Computed values

When Mn3B4 (Immm) is measured, the volume is 8.24 Å³/atom (diffraction). We ran MACE-MPA-0 (a learned potential that was trained on PBE), at its own relaxed structure and not DFT's on Mn₃B₄ [Immm] and found that its volume is 7.5 Å³/atom. Measurements on Na2B8O13 (P21/c) find a volume of 10.60 Å³/atom (diffraction). When Na₂B₈O₁₃ [P2₁/c] is calculated with PBE0, the volume is 10.9 Å³/atom. When AgAsSe2 (R-3m) is measured, the volume is 22.54 Å³/atom (diffraction). When AgAsSe2 [R-3m] is calculated with DFT (r2SCAN), the volume is 21.4 Å³/atom. Experiment gives USi2 (I41/amd) a volume of 18.14 Å³/atom (diffraction). We ran MACE-MPA-0 (a learned potential that was trained on PBE), at its own relaxed structure and not DFT's on ThSi2-type USi₂ and found that its volume is 17.9 Å³/atom. As measured, KBO2 (R-3c) has a volume of 14.37 Å³/atom (diffraction). We ran LAK on KBO₂ [R-3c] and found that its volume is 13.9 Å³/atom. We ran DFT (LDA) on L21 InTiNi₂ and found that its volume is 13.3 Å³/atom. Experiment gives Co2Nb (Fd-3m) a volume of 12.95 Å³/atom (diffraction). When cubic Laves phase Co₂Nb is calculated with BLYP, the volume is 13.2 Å³/atom. Experiment gives GdSi (Pnma) a volume of 22.12 Å³/atom (diffraction). When GdSi [Pnma] is calculated with PET-OMat (a learned potential that was trained on PBE), at its own relaxed structure and not DFT's, the volume is 22.4 Å³/atom. Experiment gives Na2WO4 (Fd-3m) a volume of 13.59 Å³/atom (298 K, diffraction). When Na2WO4 [Fd-3m] is calculated with DFT (PBE), the volume is 14.1 Å³/atom. We ran B3LYP on Fe₂Ge₃ [P-4c2] and found that its volume is 15.5 Å³/atom. In the lab, Cs3Sb2Br9 (P-3m1) shows a volume of 37.80 Å³/atom (diffraction). We ran AM05 on Cs₃Sb₂Br₉ [P-3m1] and found that its volume is 39.8 Å³/atom. We ran BEEF-vdW on tetragonal CsAuBr3 perovskite [I4/mmm] and found that its volume is 38.8 Å³/atom. Experimentally, Zn2MoO7Te (P21) has a volume of 14.14 Å³/atom (293 K, diffraction). We ran DFT (PBEsol) on Zn₂MoO₇Te [P2₁] and found that its volume is 14.1 Å³/atom. As measured, CaTe2O5 (P21/c) has a volume of 16.87 Å³/atom (293 K, diffraction). When CaTe₂O₅ [P2₁/c] is calculated with RPBE, the volume is 20.1 Å³/atom. Experimentally, CuBr (F-43m) has a volume of 23.03 Å³/atom (diffraction). When zinc blende CuBr (on the r2SCAN structure) is calculated with AFQMC (remark: in a supercell of 8 atoms, carried to the infinite crystal by the RPA), the volume is 22.9 Å³/atom. As measured, Cu3Ba2NaS5 (C2/m) has a volume of 21.35 Å³/atom (293 K, diffraction). When Cu₃Ba₂NaS₅ [C2/m] is calculated with DFT (PBEsol), the volume is 20.5 Å³/atom. We ran RPBE on Mn₂BaAs₂ [I4/mmm] and found that its volume is 23.6 Å³/atom. When SnZnCu2Se4 (I-42m) is measured, the volume is 22.93 Å³/atom (diffraction). We ran RPBE on SnZnCu₂Se₄ [I-42m] and found that its volume is 24.9 Å³/atom. In experiments on Cd4As2Br3 (Pa-3), the volume is 27.95 Å³/atom (150 K, diffraction). When Cd₄As₂Br₃ [Pa-3] is calculated with DFT (PBE), the volume is 30.1 Å³/atom. When SnTi₂C MAX phase is calculated with PBE0, the volume is 14.7 Å³/atom. In the lab, Zr (P63/mmc) shows a volume of 23.28 Å³/atom (diffraction). When hcp Zr is calculated with DFT (PBE), the volume is 23.4 Å³/atom. In the lab, VBiO4 (I41/amd) shows a volume of 14.63 Å³/atom (diffraction). We ran revPBE on zircon-type VBiO₄ and found that its volume is 15.1 Å³/atom. Measurements on RbH (Fm-3m) find a volume of 27.50 Å³/atom (diffraction). We ran optB86b-vdW on rock salt RbH [Fm-3m] and found that its volume is 26.3 Å³/atom. Experiment gives Cu3Ba4Ge20 (Pm-3n) a volume of 22.53 Å³/atom (diffraction). We ran DFT (PBEsol) on type-I clathrate Cu₃Ba₄Ge₂₀ and found that its volume is 22.2 Å³/atom. As measured, YMnO3 (P63cm) has a volume of 12.41 Å³/atom (293 K, diffraction). When YMnO3 [P63cm] is calculated with RPBE, the volume is 12.9 Å³/atom. Experimentally, Cs2Hg3I8 (Cm) has a volume of 45.23 Å³/atom (294 K, diffraction). We ran hybrid DFT (HSE06) on Cs2Hg3I8 [Cm] (remark: it relaxed far from the starting structure) and found that its volume is 51.8 Å³/atom. Experimentally, BeLi2F4 (R-3) has a volume of 10.82 Å³/atom (diffraction). When BeLi₂F₄ [R-3] is calculated with r²SCAN+D3, the volume is 10.5 Å³/atom. Experimentally, NiB (Cmcm) has a volume of 8.02 Å³/atom (diffraction). When NiB [Cmcm] is calculated with DFT (PBEsol), the volume is 7.8 Å³/atom. Experimentally, Ni3P (I-4) has a volume of 10.98 Å³/atom (diffraction). We ran PBE+D3 on tetragonal Ni₃P and found that its volume is 10.6 Å³/atom. In experiments on CeTl2P2S7 (P21/c), the volume is 25.06 Å³/atom (175 K, diffraction). We ran DFT (PBEsol) on CeTl₂P₂S₇ [P2₁/c] and found that its volume is 24.7 Å³/atom. Experiment gives ReB2 (P63/mmc) a volume of 9.08 Å³/atom (diffraction). We ran optB86b-vdW on hexagonal ReB2 [P63/mmc] and found that its volume is 9.1 Å³/atom. When C15b Ni₅Zr is calculated with DFT (r2SCAN), the volume is 12.2 Å³/atom.